Calculated properties

- ordered AlP0.5As0.5 (I-42d): HSE06 formation energy -0.68 eV/atom
- RbBr (R3m): LDA volume 37.3 Å³/atom; vs experimental value: RbBr (Fm-3m): volume 40.65 Å³/atom (diffraction)
- barium titanium aluminum oxide (Ba3TiAl2O9) (P-3m1): r²SCAN (remark: doubtful: the average over energy may be far from the value at the Fermi level itself, and can even change the other way) density of states within about 0.4 eV of the Fermi level 0.711 states/eV per atom
- CuMn2Sn2 (P2/c), Sb substituting for Sn (6-fold site), 1 in 12: r²SCAN+rVV10 (remark: doubtful: it includes the strain energy of another functional's geometry) substitution energy -0.10 eV
- Mn3IrSi (P213): GGA-PBEsol volume 12.2 Å³/atom
- WSSe (Pnma), sheet, 2 layers: r²SCAN+D3(BJ) ionization energy 5.28 eV
- La4Zn3Si5 (P-6m2), Ga substituting for Zn (site 1 of 2), 1 in 9: r²SCAN density of states within about 0.4 eV of the Fermi level 0.410 states/eV per atom
- Tl3SeF (P21/m), (010) surface, 4.2 Å film: r²SCAN surface energy 0.13 J/m2
- HfV6Sn6 intermetallic (P6/mmm), (10-11) slab, 8.3 Å thick film: r²SCAN+rVV10+SOC work function 4.52 eV
- Hf6MoAl intermetallic (I4/mmm), (100) slab, 9.0 Å thick film: r²SCAN surface energy 1.87 J/m2
- Pd2AuAg2In2 intermetallic (C2/m), (100) slab, 9.1 Å thick film: HSE06 density of states within about 0.2 eV of the Fermi level 0.333 states/eV per atom
- Nb3MoRu2 intermetallic, thin (010)-oriented layer, t_film ≈ 13 Å, surface ∥ parent {110}_cubic, outermost Ru → Ir: GGA-PBEsol calculated band gap 0.00 eV
- Ti5Ge3N (P6_3/mcm), neutral O_i defect, 36 atoms/cell: vdW-DF3-opt1 density of states within about 0.4 eV of the Fermi level 0.530 states/eV per atom
- strontium gold silicide (SrAu6Si) (R-3m), (11-20) slab, 10.1 Å thick film: r²SCAN mean distance to the nearest neighbour 2.566 Å, distance between the film's outermost nuclei 9.333 Å, shortest distance between two atoms 2.360 Å
- NbW5Mo2 intermetallic (I4/mmm), neutral Mo_Nb defect, 32-site supercell, all Δμ = 0 relative to the elemental phases: r²SCAN+SOC (remark: doubtful: it includes the strain energy of another functional's geometry) formation energy 0.23 eV
- SrRh4Ga6 intermetallic (P-6m2), neutral H_i defect, 33 atoms/cell: r²SCAN density of states within about 0.4 eV of the Fermi level 0.383 states/eV per atom
- Nb4SnC2S (P-6m2): r²SCAN calculated band gap 0.00 eV
- MgRhPdZn intermetallic (F-43m): PET-OMAD-S (machine-learned potential) shear modulus (Hill average) 63.60 GPa, Young's modulus (Hill average) 165.6 GPa, elastic constant C11 192.0 GPa, elastic constant C12 112.4 GPa, elastic constant C44 87.08 GPa, Poisson's ratio (Hill average) 0.301
- RhAsTe (010) (P2_1/c), 12.3 Å thick film: HSE06 (remark: doubtful: this k-mesh is coarse for a metal) electron affinity 4.64 eV
- ordered HgS0.6Se0.4 (100) (C2), 18.9 Å thick film: HISS+SOC calculated smallest direct gap 1.321 eV
- monoclinic NbInO4, Tl_In defect, site fraction 1/4: LDA (remark: doubtful: it includes the strain energy of another functional's geometry) substitution energy 2.57 eV
- Hf2CBi (P6_3/mmc): GGA-PBEsol lowest optical phonon at the zone centre (negative if imaginary) 50.05 cm⁻¹
- Bi2Sb2SeTe5 (C2/m): rVV10 lattice constant a 7.611 Å, lattice constant b 4.389 Å, lattice constant c 20.57 Å
- In7AsSb6 (Cm), Pb_In defect (site 7 of 7), site fraction 1/21: vdW-DF2 (remark: doubtful: it includes the strain energy of another functional's geometry) substitution energy 0.62 eV